monoclinic ZrTa2N3 (zirconium tantalum nitride) (space group C2/m), at 5 GPa by PET-MAD-S 1.6 (machine-learned potential) -> volume 11.0 Å³ per atom
ZnNi2O4 spinel, (111)-plane biaxial strain: +2% by PBEsol -> magnetic moment per atom 0.28 μ_B/atom
W3MoS8 (space group P-6m2) by GFN1-xTB (tight binding) -> electron band mass 0.89 m₀
monoclinic Na5InS4 (sodium indium sulfide) (space group P21/m), (010)-plane biaxial strain: -0.75% by WC -> calculated VBM–CBM gap 2.02 eV
trigonal ordered HgS0.75Se0.25 (space group P3m1), at the lattice parameters of Cd4S3Se by Stillinger-Weber (force field) -> bulk modulus B 66 GPa
tetragonal Ba-Cu-Ga compound BaCu3Ga4 (space group P4/mmm), (001)-plane biaxial strain: +1.5% by LDA -> near-Fermi-level density of states (DOS, window half-width ≈ 0.2 eV) 0.454 states/eV per atom
cubic IrSi2 (iridium silicide) (space group Fm-3m), -2.4% uniaxial deformation along [001] by PET-OMAD-S (machine-learned potential) -> strain energy per atom 2.091 meV atom⁻¹, uniaxial stress (+ tensile, − compressive) -1.783 GPa
CdBr2, sheet by r2SCAN+rVV10 -> calculated VBM–CBM gap 3.94 eV
monoclinic CuCrO2 (copper chromium oxide) (space group C2/m) by r2SCAN -> electron band mass 0.87 m₀
Mo2GaC MAX phase (space group P63/mmc), +2.4% equibiaxial strain in (0001), other strain components zero by PBEsol -> near-Fermi-level density of states (DOS, window half-width ≈ 0.2 eV) 0.603 states/eV per atom, average of the two in-plane principal stresses (tension taken as positive) 9.051 GPa
rhombohedral Pb2HfZrO6 (lead hafnium zirconium oxide) (space group R3m) by PBE -> ΔEf -2.55 eV/atom
cubic GeS (space group F-43m) by r2SCAN (remark: doubtful: it includes the strain energy of another functional's geometry) -> E − E_rocksalt 300.2 meV atom⁻¹
B3 ZnO by PBEsol -> volume 11.8 Å³ per atom [measured: ZnO (P63mc): volume = 11.90 Å³/atom (298 K, diffraction)]
monoclinic ordered Si0.5Sn0.5 (space group Cm), (001)-plane biaxial strain: +0.75% by r2SCAN -> a 14.14 Å, b lattice parameter 4.242 Å, lattice parameter c 5.998 Å, crystal density 4.488 g cm⁻³, mean NN distance 2.502 Å, min. Si–1NN distance 2.362 Å
monoclinic Hf3Zr2C4N (space group Cm), -3% equibiaxial strain in (100), other strain components zero by PBEsol (remark: doubtful) -> strain energy per atom 47.38 meV atom⁻¹
monoclinic BaLa2HfO6 (barium lanthanum hafnium oxide) (space group P21/c) by MACE-MPA-0 (machine-learned potential) -> ΔEf -3.45 eV/atom
monoclinic Mn2Ni4ZnGe (manganese nickel zinc germanide) (space group C2/m) by LDA -> near-Fermi-level density of states (DOS, window half-width ≈ 0.2 eV) 0.477 states/eV per atom, spin polarisation in the vicinity of the Fermi level 0.32 %, maximum atom-resolved spin moment 3.437 μB
cubic perovskite RbMnF3 (space group Pm-3m) by LDA -> calculated VBM–CBM gap 2.35 eV
rhombohedral Bi2PbHfO6 (bismuth lead hafnium oxide) (space group R-3), at 3 GPa by PBEsol -> electron band mass 0.71 m₀
orthorhombic HfSnS4 (hafnium tin sulfide) (space group Cmmm), at 1 GPa by LAK (remark: doubtful: so small a gap may close between the k-points) -> calculated VBM–CBM gap 0.05 eV
hexagonal GaS, (0001)-plane biaxial strain: -1.5% by PBE+D3 -> strain energy per atom 4.540 meV atom⁻¹, average of the two in-plane principal stresses (tension taken as positive) -2.075 GPa
rhombohedral CoZnTe2 (cobalt zinc telluride) (space group R3m), -3% uniaxial deformation along [1-100] by MACE-MPA-0 (machine-learned potential) -> strain energy per atom 3.221 meV atom⁻¹, uniaxial stress (+ tensile, − compressive) -1.275 GPa
6H-SiC by PBE -> calculated Eg (direct) 3.352 eV [measured: SiC (cubic, F-43m): smallest direct gap = 6.0 eV (300 K)]
trigonal SbBN2 (space group P3m1), at the lattice parameters of AlBN2 by rev-vdW-DF2 -> near-Fermi-level density of states (DOS, window half-width ≈ 0.4 eV) 0.130 states/eV per atom
Ge by GFN1-xTB (tight binding) -> bulk modulus B 69 GPa [measured: bulk modulus = 77 GPa (298 K)]
monoclinic ZrV3O8 (zirconium vanadium oxide) (space group C2/m) by r2SCAN+rVV10 -> near-Fermi-level density of states (DOS, window half-width ≈ 0.4 eV) 0.376 states/eV per atom, spin polarisation in the vicinity of the Fermi level 99.28 %, maximum atom-resolved spin moment 1.122 μB
trigonal ordered Mg0.25Zn0.75O (space group P3m1), (0001)-plane biaxial strain: +1% by rigid-ion Morse (force field) -> volume 11.8 Å³ per atom
trigonal SnPtS4 (tin platinum sulfide) (space group P3m1), (0001)-plane biaxial strain: +1.6% by PBE+D3(BJ) -> out-of-plane strain ε⊥ for the (0001) orientation -1.759 %
GeBi2SeTe3, free-standing 2D crystal by PBEsol -> mean NN distance 2.952 Å, thickness t measured between outermost atomic centres 11.03 Å, a 4.199 Å, avg. NN distance at the Bi site (6 neighbors) 3.121 Å
Ce2GdO3 (space group P-3m1) by WC -> magnetic moment per atom 1.12 μ_B/atom
orthorhombic CrAsO4F (space group Pnma) by r2SCAN -> maximum atom-resolved spin moment 2.100 μB
rhombohedral AgCrSeTe (space group R3m) by LDA -> C33 161.6 GPa, C44 20.29 GPa